Simulation summary

Sr4Zn3Ga [Pmm2] | r²SCAN | V/N 31.2 Å3/atom
Cr₂B₃ [#63], [010] axis strained uniaxially by +1% | GGA-PBEsol | V/N 7.7 Å3/atom [expt.: unstrained Cr2B3 (Cmcm): volume 8.10 Å³/atom (diffraction)]